Computed values

Within DFT (r2SCAN), CaScAu2Pb2 (P-3m1, No. 164) is found to have a ρ_calc of 10.15 g/cc, an average nearest-neighbor distance of 2.920 Å, a unit-cell parameter a of 4.689 Å, a lattice parameter c of 7.679 Å and a ⟨d⟩ from the Au site to its 7 NNs of 2.934 Å.

CaCdZn3Se5 (Imm2, No. 44) was studied in DFT (r2SCAN), where its ρ_calc equals 4.731 g/cc, its average nearest-neighbor distance equals 2.526 Å, its unit-cell parameter a equals 4.150 Å, its length of lattice vector b equals 4.150 Å, its lattice parameter c equals 30.30 Å and its ⟨d⟩ from the Ca site to its 4 NNs equals 2.798 Å.

Zr4V2CN5 (P3m1, No. 156) was studied in DFT (r2SCAN), where its ρ_calc equals 6.879 g/cc, its average nearest-neighbor distance equals 2.194 Å, its unit-cell parameter a equals 3.074 Å, its lattice parameter c equals 16.19 Å and its ⟨d⟩ from the Zr site to its 6 NNs equals 2.272 Å.

BaPd4O8 (R-3m) was studied in DFT (r2SCAN), where its ρ_calc equals 5.501 g/cc, its average nearest-neighbor distance equals 2.095 Å, its unit-cell parameter a equals 6.209 Å and its ⟨d⟩ from the Pd site to its 6 NNs equals 2.058 Å.

Within DFT-PBEsol, Li2Zn2PSb (R3m, No. 160) is found to have a ρ_calc of 4.581 g/cc, an average nearest-neighbor distance of 2.511 Å, a unit-cell parameter a of 4.241 Å, a lattice parameter c of 20.76 Å and a ⟨d⟩ from the Zn site to its 10 NNs of 2.841 Å.

CuZnHgBSe4 (I-4) was studied in DFT (r2SCAN), where its ρ_calc equals 6.507 g/cc, its average nearest-neighbor distance equals 2.244 Å, its unit-cell parameter a equals 5.668 Å, its lattice parameter c equals 10.43 Å and its mean first-shell distance at the Se site equals 2.081 Å.

Within DFT-PBEsol, Mo6PtIr (Pm-3, No. 200) is found to have a ρ_calc of 13.19 g/cc, an average nearest-neighbor distance of 2.540 Å, a unit-cell parameter a of 4.949 Å and a ⟨d⟩ from the Ir site to its 12 NNs of 2.764 Å.

Within hybrid DFT (HSE06), MgZn4S2Se3 (R3m, No. 160) is found to have a ρ_calc of 4.344 g/cc, an average nearest-neighbor distance of 2.413 Å, a unit-cell parameter a of 3.988 Å, a lattice parameter c of 48.87 Å and a ⟨d⟩ from the Mg site to its 4 NNs of 2.475 Å.

Within DFT (r2SCAN), Li2AgPSe4 (I-42m, No. 121) is found to have a ρ_calc of 4.185 g/cc, an average nearest-neighbor distance of 2.354 Å, a unit-cell parameter a of 5.893 Å, a lattice parameter c of 10.71 Å and an average distance from Se to the nearest atom of 2.221 Å.

Within DFT (r2SCAN), MgZnCdHgSe4 (I-4, No. 82) is found to have a ρ_calc of 5.582 g/cc, an average nearest-neighbor distance of 2.529 Å, a unit-cell parameter a of 5.982 Å, a lattice parameter c of 11.95 Å, an average distance d_avg from Mg to the 4 nearest atoms of 2.583 Å and an average distance d_avg from Zn to the 4 nearest atoms of 2.466 Å.

Within DFT (r2SCAN), Ba2FeInO6 (Fm-3m, No. 225) (remark: not the ground state) is found to have a ρ_calc of 6.840 g/cc, an average nearest-neighbor distance of 2.103 Å, a unit-cell parameter a of 8.070 Å and a ⟨d⟩ from the Fe site to its 6 NNs of 1.880 Å.

TaMoAsP (Imm2, No. 44) was studied in DFT (r2SCAN), where its ρ_calc equals 10.00 g/cc, its average nearest-neighbor distance equals 2.505 Å, its unit-cell parameter a equals 3.308 Å, its length of lattice vector b equals 3.372 Å, its lattice parameter c equals 11.39 Å and its ⟨d⟩ from the Mo site to its 6 NNs equals 2.524 Å.

Within DFT-PBEsol, Mg2NbO3 (C2/m, No. 12) is found to have a ρ_calc of 5.436 g/cc, an average nearest-neighbor distance of 2.095 Å, a unit-cell parameter a of 5.028 Å, a length of lattice vector b of 2.913 Å, a lattice parameter c of 7.906 Å and a lattice parameter β (conventional cell) of 90.05 deg.

In2Ga4P3Sb3 (P3m1, No. 156) was studied in DFT (r2SCAN), where its ρ_calc equals 5.076 g/cc, its average nearest-neighbor distance equals 2.502 Å, its unit-cell parameter a equals 4.199 Å, its lattice parameter c equals 20.71 Å and its ⟨d⟩ from the Sb site to its 4 NNs equals 2.658 Å.

Within DFT (r2SCAN), Mg2TeSe (P-4m2) is found to have a ρ_calc of 3.560 g/cc, an average nearest-neighbor distance of 2.647 Å, an average distance d_avg from Te to the 4 nearest atoms of 2.765 Å and an average distance d_avg from Se to the 4 nearest atoms of 2.607 Å.

RuCuBi2O6 (R3, No. 146) was studied in DFT-PBEsol (remark: not the ground state), where its ρ_calc equals 8.617 g/cc, its average nearest-neighbor distance equals 2.013 Å, its unit-cell parameter a equals 5.654 Å, its lattice parameter c equals 14.17 Å and its ⟨d⟩ from the Cu site to its 3 NNs equals 1.923 Å.

Zr2VN (Immm) was studied in DFT (r2SCAN), where its ρ_calc equals 6.360 g/cc, its average nearest-neighbor distance equals 2.091 Å, its unit-cell parameter a equals 3.303 Å, its length of lattice vector b equals 3.836 Å, its lattice parameter c equals 10.19 Å and its ⟨d⟩ from the V site to its 2 NNs equals 1.918 Å.

MgCdAl4O8 (F-43m, No. 216) was studied in DFT (r2SCAN), where its ρ_calc equals 4.420 g/cc, its average nearest-neighbor distance equals 1.939 Å, its unit-cell parameter a equals 8.242 Å, its average distance d_avg from Cd to the 4 nearest atoms equals 2.069 Å and its average distance d_avg from Mg to the 4 nearest atoms equals 1.987 Å.

Within DFT (r2SCAN), B2 MnPd (+1% isotropic strain within the (110) plane) (remark: not the ground state) is found to have a ρ_calc of 8.831 g/cc, an average nearest-neighbor distance of 2.682 Å, a shortest Pd–X distance (X in the first shell) of 2.682 Å, a maximum first-shell bond length around palladium of 2.721 Å and a strain along the (110) plane normal of -1.176 %.

Zr2WN (P6_3/mmc, No. 194) was studied in DFT (r2SCAN), where its ρ_calc equals 9.876 g/cc, its average nearest-neighbor distance equals 2.447 Å, its unit-cell parameter a equals 3.136 Å, its lattice parameter c equals 15.02 Å and its ⟨d⟩ from the W site to its 12 NNs equals 3.071 Å.

Within DFT (r2SCAN), ScCuNiSn (F-43m, No. 216) is found to have a ρ_calc of 7.662 g/cc, an average nearest-neighbor distance of 2.720 Å, a unit-cell parameter a of 6.281 Å and a ⟨d⟩ from the Cu site to its 8 NNs of 2.720 Å.

CaAuCuGe2 (I-4m2, No. 119) was studied in DFT (r2SCAN), where its ρ_calc equals 7.851 g/cc, its average nearest-neighbor distance equals 2.644 Å, its unit-cell parameter a equals 4.256 Å, its lattice parameter c equals 10.41 Å and its ⟨d⟩ from the Au site to its 4 NNs equals 2.535 Å.

Mg2Pb3S4Se (R3m) was studied in hybrid DFT (HSE06), where its ρ_calc equals 4.824 g/cc, its average nearest-neighbor distance equals 2.617 Å, its unit-cell parameter a equals 4.106 Å, its lattice parameter c equals 62.07 Å and its ⟨d⟩ from the Pb site to its 4 NNs equals 2.901 Å.

Hf6Nb2VIn3 (Cmmm, No. 65) was studied in DFT-PBEsol, where its ρ_calc equals 11.46 g/cc, its average nearest-neighbor distance equals 2.906 Å, its unit-cell parameter a equals 4.884 Å, its length of lattice vector b equals 14.65 Å, its lattice parameter c equals 6.694 Å and its ⟨d⟩ from the V site to its 8 NNs equals 2.871 Å.

Rb2ZnI3Cl (Immm, No. 71) was studied in DFT (r2SCAN), where its ρ_calc equals 4.087 g/cc, its average nearest-neighbor distance equals 2.977 Å, its unit-cell parameter a equals 5.092 Å, its length of lattice vector b equals 5.706 Å, its lattice parameter c equals 18.25 Å and its ⟨d⟩ from the Zn site to its 2 NNs equals 2.546 Å.

BaAlSn (P-6m2) was studied in DFT (r2SCAN), where its ρ_calc equals 4.809 g/cc, its average nearest-neighbor distance equals 3.037 Å, its unit-cell parameter a equals 4.645 Å, its lattice parameter c equals 5.229 Å and its ⟨d⟩ from the Ba site to its 12 NNs equals 3.745 Å.

When LaBi2O4Cl (P4/mmm) is measured, a = 3.955, c = 9.127 Å (X-ray and neutron powder diffraction). Within DFT-PBEsol, LaBi2O4Cl (P4/mmm) is found to have a ρ_calc of 7.819 g/cc, an average nearest-neighbor distance of 2.414 Å, a unit-cell parameter a of 3.934 Å, a lattice parameter c of 9.006 Å and a ⟨d⟩ from the La site to its 8 NNs of 2.476 Å.

LiFeCl4 (Cmmm, No. 65) was studied in hybrid DFT (HSE06), where its ρ_calc equals 2.497 g/cc, its average nearest-neighbor distance equals 2.385 Å, its unit-cell parameter a equals 7.978 Å, its length of lattice vector b equals 9.531 Å, its lattice parameter c equals 3.579 Å and its ⟨d⟩ from the Cl site to its 3 NNs equals 2.530 Å.

Within DFT (r2SCAN), HfV3C4 (Pm-3m) is found to have a ρ_calc of 7.983 g/cc, an average nearest-neighbor distance of 2.145 Å, a unit-cell parameter a of 4.289 Å, an average distance d_avg from Hf to the 6 nearest atoms of 2.145 Å and an average distance d_avg from V to the 6 nearest atoms of 2.145 Å.

Within DFT (r2SCAN), B2CSe (I-42d, No. 122) is found to have a ρ_calc of 4.742 g/cc, an average nearest-neighbor distance of 1.775 Å, a unit-cell parameter a of 4.322 Å, a lattice parameter c of 8.443 Å and a ⟨d⟩ from the Se site to its 4 NNs of 2.094 Å.

PdGe2 (Pnnm, No. 58) was studied in DFT (r2SCAN), where its ρ_calc equals 7.914 g/cc, its average nearest-neighbor distance equals 2.520 Å, its unit-cell parameter a equals 5.921 Å, its length of lattice vector b equals 6.136 Å, its lattice parameter c equals 2.907 Å and its ⟨d⟩ from the Pd site to its 6 NNs equals 2.540 Å.

WHfVO6 (P312, No. 149) was studied in DFT-PBEsol (remark: not the ground state), where its ρ_calc equals 8.637 g/cc, its average nearest-neighbor distance equals 1.972 Å, its unit-cell parameter a equals 5.036 Å, its lattice parameter c equals 4.457 Å and its ⟨d⟩ from the V site to its 6 NNs equals 2.017 Å.